DFT results

| Compound | Space group | Case | Functional | Valence band maximum below the vacuum level [eV] | experiment |
|---|---|---|---|---|---|
| Sb2Se3 | - | sheet | DFT-LDA | 5.47 | - |
| alpha-SnSe | - | 2D sheet, 1 monolayer | r2SCAN+rVV10 | 4.46 | SnSe (orthorhombic (GeS-type, Pnma)): ionisation energy = 4.92 eV ((100) face, XPS secondary cut-off) |
| bismuth selenide (Bi2Se3) | - | 2D sheet | r2SCAN+rVV10 | 6.21 | - |
| monoclinic ordered WSe0.5Te1.5 | C2/m, No. 12 | 2D sheet, number of layers: 2 | GGA-PBEsol | 4.83 | - |
| As | Cmce | sheet, 2 layers | rev-vdW-DF2 | 4.48 | - |
| wurtzite ZnS(11-20) surface | P63mc, No. 186 | 5.7 Å thick film | PBE+D4 | 6.19 | ZnS (phase not stated): ionisation energy = 7.5 eV (photothreshold) |
| Ge4H | - | sheet, with F for the outermost H | GGA-PBEsol | 7.08 | - |
| monoclinic scandium aluminum nitride (Sc2AlN3) | C2/m, No. 12 | (100) facet, 9.2 Å thick film | DFT-LDA | 4.34 | - |
| rhombohedral CrCl3 | - | 2D sheet, number of layers: 2 | r²SCAN | 7.35 | - |
| MgZn2O3 | Cmc21 | (110) surface, 9.7 Å film | r²SCAN | 5.80 | - |
| beta-GaAlO3(001) surface | C2/m, No. 12 | 5.6 Å thick film | GGA-PBE | 7.05 | - |
| scheelite-type ZrSiO4(001) surface | - | 5.3 Å thick film | PBE+rVV10L | 7.36 | - |